How well do first-principles methods describe ZrP (Fm-3m)?

Lattice constant a. Calculations give 5.236 Å with PBEsol and 5.29 Å with r2SCAN. Measurements give 5.244 Å (α, NaCl type, may contain oxygen), 5.27 Å (NaCl type) and 5.263 Å (α, NaCl type).

Volume. Calculations give 17.59 Å³/atom with LDA, 17.92 Å³/atom with PET-OMAD-S (machine-learned potential), 18.49 Å³/atom with MS0, 18.39 Å³/atom with r²SCAN+rVV10, 18.64 Å³/atom with SevenNet-0 (machine-learned potential), 18.72 Å³/atom with optB88-vdW, 18.42 Å³/atom with rSCAN, 18.52 Å³/atom with r2SCAN, 18.49 Å³/atom with PBE, 17.92 Å³/atom with PBEsol, 18.59 Å³/atom with PET-MAD-S 1.6 (machine-learned potential) and 18.96 Å³/atom with LAK. Measurements give 18.30 Å³/atom (diffraction).

Density. Calculations give 5.655 g/cm³ with PBEsol, 5.48 g/cm³ with r2SCAN, 5.49 g/cm³ with PBE and 5.52 g/cm³ with r²SCAN+rVV10. Experiment gives 5.43 g/cm³ (α, X-ray).